Computed values

formula & symmetry & system & functional & volume [Å^3/atom] & measured \\
\hline
Rh3Mg2In & P-3m1 & - & DFT (PBEsol) & 15.2 & - \\
GeTe2 & Pbcn & - & DFT (r2SCAN) & 31.1 & - \\
Hf2Rh & P-3m1 & - & SevenNet-l3i5 (machine-learned potential) & 19.0 & - \\
In4Al2AsPSb4 & C2 & at 3 GPa & hybrid DFT (HSE06) & 28.7 & - \\
YZn2Si & Amm2 & - & DFT (r2SCAN) & 17.9 & - \\
BeZn3Te4 & P-43m & - & SevenNet-l3i5 (machine-learned potential) & 28.0 & - \\
RuAl7 & P4/mmm & - & r2SCAN-L & 14.9 & - \\
LiScNiSi & F-43m & - & hybrid DFT (HSE06) & 13.1 & - \\
Y3CuIn2Al3 & P-62m & - & DFT (PBEsol) & 21.2 & - \\
PtB & I41/amd & - & optB88-vdW & 11.3 & PtB (P63/mmc): volume 9.91 Å³/atom (diffraction) \\
Zn3HgS3Te & Pmm2 & - & DFT (PBEsol) & 22.6 & - \\
SiP & R-3m & - & HSE06+D3(BJ) & 19.2 & SiP (Cmc21): volume 20.64 Å³/atom (293 K, diffraction) \\